First-principles data

We ran GGA-PBE on dolomite (CaMgC2O6) and found that its theoretical E_gap is 5.1 eV.
When YCu2In [Fm-3m] (on the lattice of YAg2In) is calculated with GGA-PBEsol, the mean distance to the closest neighbouring atom is 2.978 angstrom and the avg. NN distance at the Cu site (8 neighbors) is 2.978 angstrom.
We ran PET-OMat-S (machine-learned potential) on HgZnSTe [R3m] and found that its VRH shear modulus G is 19.05 GPa, its isotropic Young's modulus in the Voigt–Reuss–Hill (VRH) scheme is 50.08 GPa, its C11 is 74.91 GPa, its C12 is 31.55 GPa, its C13 is 26.18 GPa and its C33 is 87.39 GPa.
When AlB2-type ScB2 (at 5 GPa) is calculated with GGA-PBEsol, the C13 is 91.96 GPa, the C33 is 408.4 GPa, the C44 is 208.9 GPa, the ν_VRH is 0.132, the longitudinal acoustic velocity (polycrystalline average) is 11.48 km/s and the aggregate shear-wave velocity VS is 7.472 km/s.
We ran GGA-PBEsol on CaPb3 [Pm-3m] and found that its mean atomic volume is 29 Å^3/atom. When it is measured, the volume is 29.25 Å³/atom (diffraction).
We ran GGA-PBEsol on Mg6BiSb3 [Cm] (remark: doubtful: the gap is so narrow that the bands may be crossed or inverted) and found that its theoretical E_gap is 0.0 eV. When Mg3Sb1.5Bi0.5 (alloy, trigonal La2O3-type, P-3m1) is measured, the band gap is 0.28 eV (300 K, FTIR spectroscopy with Kramers-Kronig analysis).
When alpha-Li2O is calculated with GGA-PBEsol (remark: without LO-TO splitting), the ω_max(Γ) is 537 cm⁻¹. When Li2O (Fm-3m) is measured, the highest zone-centre phonon is 520 cm⁻¹ (antifluorite, powder, Raman spectroscopy).
When TaSiC2 [R3m] is calculated with GGA-PBEsol, the mean atomic volume is 12 Å^3/atom.
We ran GGA-PBEsol on CrW [Pm-3m] and found that its longitudinal acoustic velocity (polycrystalline average) is 5.787 km/s, its aggregate shear-wave velocity VS is 3.072 km/s and its θD from the mean sound velocity is 429.8 K.
When WSi2C3 [I-4m2] is calculated with GGA-PBEsol, the lowest zone-center optical phonon frequency (negative if imaginary) is 145.6 cm⁻¹.
When NiPtAl [I4mm] is calculated with PET-OMat-S (machine-learned potential), the VRH shear modulus G is 62.86 GPa, the isotropic Young's modulus in the Voigt–Reuss–Hill (VRH) scheme is 169.1 GPa, the C11 is 241.9 GPa, the C12 is 151.4 GPa, the C13 is 163.1 GPa and the C33 is 203.3 GPa.
When defect chalcopyrite ZnAl2Se4 is calculated with GGA-PBEsol, the mean atomic volume is 24 Å^3/atom. In experiments on ZnAl2Se4 (I-4), the volume is 23.58 Å³/atom (diffraction).
We ran WC on Na2O [Fm-3m] (at 5 GPa) and found that its electron effective mass m* is 0.34 m_e.
We ran GGA-PBEsol on pyrite-type AuSb2 (remark: without LO-TO splitting) and found that its ω_max(Γ) is 160 cm⁻¹.
We ran MACE-MPA-0 (machine-learned potential) on RuRhAgCu [F-43m] and found that its formation energy is 0.6 eV per atom.
When NiRuAl2 [Fm-3m] is calculated with WC, the density of states within about 0.4 eV of the Fermi energy is 0.365 states/eV per atom and the alloy formation enthalpy from the Pm-3m parent compounds RuAl and NiAl is -30.54 meV atom⁻¹.
We ran GGA-PBEsol on NaTiS2 [R-3m] and found that its lattice constant a is 3.474 angstrom, its length of lattice vector c is 20.08 angstrom, its density is 3.204 g/cm3 and its mean distance to the closest neighbouring atom is 2.539 angstrom. In experiments on it, a = 3.469, c = 20.58 Å (diffraction).
We ran r²SCAN on ordered Hf0.5Ti0.5C [P4/mmm] and found that its density of states within about 0.4 eV of the Fermi energy is 0.133 states/eV per atom.
When 2H-LiNbS2 [P63/mmc] is calculated with GGA-PBEsol (remark: without LO-TO splitting), the ω_max(Γ) is 463 cm⁻¹.
We ran PET-OMat-S (machine-learned potential) on rhombohedral Al4C3 [R-3m] (-1.6% biaxial strain in the (0001) plane) and found that its lowest zone-center optical phonon frequency (negative if imaginary) is 159.1 cm⁻¹, its isotropic average of the lattice thermal conductivity tensor at room temperature is 27.74 W m-1 K-1, its phonon thermal conductivity perpendicular to the c-axis at room temperature is 30.67 W m-1 K-1, its c-axis component of the lattice thermal conductivity tensor at room temperature is 21.87 W m-1 K-1 and its average lattice thermal conductivity of the isotopically pure crystal at room temperature is 27.81 W m-1 K-1.
When CaC2-I [I4/mmm] is calculated with optB88-vdW, the theoretical E_gap is 1.5 eV.
When Mg4PbGe [P4/mmm] is calculated with PET-OMAD-S (machine-learned potential), the mean atomic volume is 24 Å^3/atom.
When AlB2N2P [P3m1] (-2% biaxial strain in the (0001) plane) is calculated with GGA-PBEsol, the theoretical E_gap is 0.0 eV.
We ran revPBE on B32 LiAl and found that its theoretical E_gap is 0.0 eV. In the lab, it shows a band gap of 0 eV (NaTl type, metallic, no gap).
When L11 PtCu is calculated with GGA-PBEsol, the lowest zone-center optical phonon frequency (negative if imaginary) is 116.4 cm⁻¹, the e-ph resistivity at room temperature (I ∥ ab) is 2.710 μΩ cm, the ρph(300 K) along c is 4.879 μΩ cm, the total EPC strength λ is 0.143 and the average distance an electron travels between collisions at room temperature is 28.50 nm.
We ran HSE on zinc-blende BeS (+2.4% uniaxial strain along [111], other dimensions held) and found that its theoretical lowest direct bandgap is 6.495 eV.
We ran GGA-PBEsol on tetragonal PdO [P4_2/mmc] (at 5 GPa) and found that its theoretical E_gap is 0.0 eV. In experiments on PdO (P42/mmc) at ambient pressure, the optical gap is 0.6 eV (298 K, diffuse reflectance).
When Lu2InN3 [P-3m1] is calculated with HSEsol, the theoretical lowest direct bandgap is 3.186 eV.
When α-Ti [P63/mmc] (at 3 GPa) is calculated with MEAM (force field), the mean atomic volume is 17 Å^3/atom. In the lab, Ti (P63/mmc) at ambient pressure shows a volume of 17.66 Å³/atom (diffraction).
We ran GGA-PBEsol on Na5Mg [P-62m] and found that its density of states within about 0.4 eV of the Fermi energy is 0.469 states/eV per atom, its VRH shear modulus G is 4.65 GPa, its isotropic Young's modulus in the Voigt–Reuss–Hill (VRH) scheme is 12.17 GPa, its Γ-point frequency of the computational cell's topmost phonon branch is 144.1 cm⁻¹, its alloy formation energy referenced to the P63/mmc phases of sodium and magnesium is 61.12 meV atom⁻¹ and its ν_VRH is 0.310.
When half-Heusler VCoSn [F-43m] is calculated with GGA-PBEsol, the theoretical lowest direct bandgap is 1.155 eV.
We ran LDA on face-centered cubic Pd and found that its theoretical E_gap is 0.0 eV. In experiments on it, the band gap is 0 eV (a metal, no gap).